Simulation summary

| Crystal | Space group | System | Method | Mean atomic volume [Å^3/atom] | measured |
|---|---|---|---|---|---|
| Zr3S3SeTe2 | Cm | -3% biaxial strain in the (001) plane | r2SCAN+D3(BJ) | 25.2 | - |
| V2CSn | R-3m | - | GGA-PBEsol | 13.4 | - |
| Cs2KRbCa4Sb4 | I4mm | -1.5% uniaxial strain along [100] | r²SCAN | 41.7 | - |
| HfSiGe2O8 | Cmmm | - | GGA-PBEsol | 9.7 | - |
| WRuN (tungsten ruthenium nitride) | C2/m | - | r²SCAN | 11.5 | - |
| sodium aluminum molybdate | P-3m1 | - | GGA-PBEsol | 14.0 | NaAlMo2O8 (C2/c): volume = 14.07 Å³/atom (diffraction) |
| yttrium niobate | Cmcm | - | GGA-PBEsol | 16.1 | YNbO4 (C2/c): volume = 12.36 Å³/atom (diffraction) |
| Ag2ZnBr4 (silver zinc bromide) | I-4 | - | DFT-LDA | 26.5 | - |
| ordered Hg0.25Zn0.75Se | Amm2 | - | HISS+SOC | 24.1 | - |
| titanium monofluoride | R-3m | at 1.5 GPa | r2SCAN+D3(BJ) | 12.6 | - |
| SrCdZn2In | Imm2 | - | AM05 | 23.1 | - |
| Al3GaSnSb2Te | Cm | - | GGA-PBEsol | 29.5 | - |
| lead(II) oxide | P4_2/mnm | - | SevenNet-0 (machine-learned potential) | 19.8 | PbO (P4/nmm): volume = 19.84 Å³/atom (diffraction) |
| KHgBiBr3Cl3 | P1 | - | AM05 | 35.8 | - |
| intermetallic TiNb2 | Fd-3m | - | BLYP | 19.5 | - |
| Hf2Nb2CN2 | Imm2 | - | r2SCAN+SOC | 12.8 | - |